DFT results

## Hf4InSnN2 (space group P-6m2)
HSEsol results
cell volume per atom: 16.3 A^3/atom

## Tl2In3Br3I2 (space group C2/m)
DFT-LDA results
conduction-band effective mass: 0.22 m0

## monoclinic Ta2VCrCo2 (space group C2/m, monoclinic)
PET-OMat-S (machine-learned potential) results
remark: without LO-TO splitting
ω_max(Γ): 327 cm⁻¹

## trigonal SnPAsO6 (space group P312, trigonal)
HSE06 hybrid DFT results
θ_D from elastic constants: 532.0 K

## tetragonal zinc tin phosphide (ZnSnP2) (space group P-4m2, tetragonal)
r2SCAN meta-GGA results
lattice parameter along the a axis: 4.002 Å
c lattice constant: 5.632 Å
density ρ: 4.529 g/cc
mean nearest-neighbour distance: 2.412 Å
d_min(Sn–first shell): 2.523 Å
longest Sn–X distance (X = first-shell neighbor): 2.523 Å
measured: ZnSnP2 (chalcopyrite, I-42d): density 4.527 g/cm³ (X-ray)

## monoclinic Mg2Rh (space group C2/c, monoclinic)
HSE06 hybrid DFT results
lowest zone-centre optic mode frequency (negative when imaginary): 74.31 cm⁻¹

## tetragonal Rb2TaSI5 (space group I4mm, tetragonal)
HSE06 hybrid DFT results
cell volume per atom: 42.1 A^3/atom

## B-type scandia (space group C2/m, monoclinic)
rev-vdW-DF2 results
computed VBM–CBM gap: 3.54 eV
measured: Sc2O3 (cubic, Ia-3): band gap 6.0 eV

## cubic SrSnF6 (space group Fm-3m, cubic)
DFT (PBEsol) results
computed VBM–CBM gap: 5.74 eV

## cubic Sr2H3F (space group Pn-3m, cubic)
EV93 results
conduction-band effective mass: 0.60 m0

## tetragonal SrLaNi2N2 (space group P-4m2, tetragonal)
DFT (PBEsol) results
elastic tensor component C13: 64.74 GPa
elastic tensor component C33: 171.6 GPa
elastic tensor component C44: 39.93 GPa
largest atomic spin magnetic moment: 0.115 Bohr magnetons
Poisson's ratio (Voigt–Reuss–Hill average): 0.316
longitudinal wave velocity of the polycrystalline aggregate: 5.344 km s⁻¹

## tetragonal AlB3N4 (space group P-4m2, tetragonal)
DFT-LDA results
computed VBM–CBM gap: 3.26 eV

## orthorhombic TaNb3AsBi3 (space group Pmm2, orthorhombic), uniaxial [010] strain of -2.4%
HISS results
cell volume per atom: 20.9 A^3/atom

## In2Ga3AlN6 (space group P3m1)
PET-MAD-S 1.6 (machine-learned potential) results
bulk modulus B_0: 172 GPa

## cubic AuInPd (space group F-43m, cubic)
HSE12 results
computed VBM–CBM gap: 0.00 eV

## orthorhombic Ge8SiC (space group Imm2, orthorhombic), (001) biaxial strain, ε = -1.2%
PET-OMAD-S (machine-learned potential) results
lowest zone-centre optic mode frequency (negative when imaginary): 56.11 cm⁻¹

## rhombohedral BiAlF6 (space group R-3, rhombohedral)
PET-MAD-S 1.6 (machine-learned potential) results
remark: doubtful: it relaxed to a cell whose proportions differ from the given one's by over 8%
elastic tensor component C44: 40.00 GPa
Poisson's ratio (Voigt–Reuss–Hill average): 0.125
longitudinal wave velocity of the polycrystalline aggregate: 3.063 km s⁻¹
polycrystalline shear wave velocity: 2.005 km s⁻¹
θ_D from elastic constants: 273.6 K

## AgGaTe2 (space group I-42d), -0.75% uniaxial strain along [110]
HSE06 hybrid DFT results
cell volume per atom: 30.8 A^3/atom
measured: unstrained AgGaTe2 (I-42d): volume 29.51 Å³/atom (diffraction)

## MgLaAuGe2 (space group I-4m2)
LDA (VWN) results
computed VBM–CBM gap: 0.00 eV

## rhombohedral titanium monofluoride (TiF) (space group R-3m, rhombohedral), (0001) biaxial strain, ε = -1%
r²SCAN+D3(BJ) results
cell volume per atom: 12.7 A^3/atom

## tetragonal HfZrTa2V4Ge4 (space group I4mm, tetragonal)
MACE-MPA-0 (machine-learned potential) results
shear modulus (VRH average): 66.64 GPa
aggregate Young's modulus Y (VRH): 177.7 GPa
highest phonon frequency at q = 0 for the cell used in the calculation: 293.4 cm⁻¹
ΔE_mix vs. P4mm HfTaV2Ge2 and P4mm ZrTaV2Ge2: -0.576 meV per atom
Poisson's ratio (Voigt–Reuss–Hill average): 0.333
longitudinal wave velocity of the polycrystalline aggregate: 5.225 km s⁻¹

## MnAl (space group Pm-3m), +1.6% biaxial strain in the (110) plane, other dimensions held
HSE06 hybrid DFT results
remark: without LO-TO splitting
ω_max(Γ): 280 cm⁻¹

## TiZnAl (space group P-6m2), on the lattice of TiZnGa
HSEsol results
remark: without LO-TO splitting
ω_max(Γ): 387 cm⁻¹

## Zr2TiS2Se4 (space group P-3m1)
r²SCAN+D3(BJ) results
remark: doubtful: the gap is so narrow that the bands may be crossed or inverted
computed minimum direct band gap: 0.054 eV

## tetragonal HfPbO4 (space group P-421m, tetragonal)
PET-OMAD-S (machine-learned potential) results
cell volume per atom: 13.3 A^3/atom

## tetragonal indium arsenide (InAs) (space group P4/nmm, tetragonal)
MS-PBEl results
remark: doubtful
density of states within about 0.2 eV of the Fermi energy: 0.230 states/eV per atom

## Ag2HgSiSe3Te (space group Cm)
vdW-DF3-opt2 results
remark: doubtful: it includes the strain energy of another functional's geometry
formation energy per atom: -0.15 eV atom⁻¹

## tetragonal Ti6Zn2C (space group P4/mmm, tetragonal)
DFT (PBEsol) results
density of states within about 0.2 eV of the Fermi energy: 0.882 states/eV per atom
shear modulus (VRH average): 88.39 GPa
aggregate Young's modulus Y (VRH): 218.2 GPa
elastic tensor component C11: 280.7 GPa
elastic tensor component C12: 70.15 GPa
elastic tensor component C13: 81.70 GPa

## PtB (space group P63/mmc)
PBEsol+SOC results
density of states within about 0.2 eV of the Fermi energy: 0.471 states/eV per atom

## tetragonal CaMgS2 (space group P4/mmm, tetragonal)
DFT (PBEsol) results
remark: without LO-TO splitting
ω_max(Γ): 321 cm⁻¹

## Ag2SeI4 (space group I4/m)
EV93 results
mean clamped-ion dielectric constant: 6.273
polarization-averaged long-wavelength refractive index: 2.505

## B3 zinc oxide, +1.6% equibiaxial strain in (110), other strain components zero
GLLB-SC results
computed minimum direct band gap: 2.096 eV
measured: unstrained ZnO (zinc blende, F-43m): band gap 3.27 eV